Sr3SiO (Imma), +0.5% isotropic strain within the (100) plane by hybrid DFT (HSE06) -> volume 25.8 Å³/atom [measured: unstrained Sr3SiO (Pnma): volume 25.54 Å³/atom (diffraction)]
barium chromate(V) (R-3m), +1.5% isotropic strain within the (10-10) plane by DFT (PBEsol) -> volume 15.4 Å³/atom [measured: unstrained Ba3Cr2O8 (R-3m): volume 15.68 Å³/atom (296 K, diffraction)]
C14H12O8S4 (P-1) by PET-OMat-S+D3(BJ) (machine-learned potential) -> volume 11.2 Å³/atom [measured: volume 11.43 Å³/atom (100 K, diffraction)]
wurtzite zinc polonide, +2% isotropic strain within the (0001) plane by DFT (PBEsol) -> volume 31.9 Å³/atom [measured: unstrained ZnPo (F-43m): volume 31.39 Å³/atom (diffraction)]
Cd2HgZn2Te5 (R3m), R3m order with 40% unlike pairs by Stillinger-Weber (force field) -> volume 31.5 Å³/atom
Al4Zr2C5 (R-3m) by DFT (PBEsol) -> volume 11.9 Å³/atom [measured: Al4Zr2C5 (R3m): volume 11.86 Å³/atom (diffraction)]
Nb6MoNi5 (Immm) by DFT (r2SCAN) -> volume 14.8 Å³/atom
InCu2SnBi (C2/m) by DFT (PBEsol) -> volume 21.3 Å³/atom
BaCu4P2 (R-3m), -1% biaxial strain in the (0001) plane by DFT (r2SCAN) -> volume 16.4 Å³/atom
Ga2InAs2Sb (P3m1) by WC -> volume 27.0 Å³/atom
C8H18As2O4 (C2/m), at 4 GPa by r2SCAN+D4 -> volume 8.5 Å³/atom
ordered MnCo2Ge0.75Si0.25 (R-3m) by PET-OMat-S (machine-learned potential) -> volume 11.6 Å³/atom
Ti7Ni (Im-3m) by DFT (r2SCAN) -> volume 16.0 Å³/atom
KMgBiF6 (P312), at 3 GPa by DFT (r2SCAN) -> volume 15.7 Å³/atom
SrMg2Hg6 (Immm) by DFT (PBEsol) -> volume 23.8 Å³/atom
WRu (Pmma) by vdW-DF3-opt1 -> volume 14.7 Å³/atom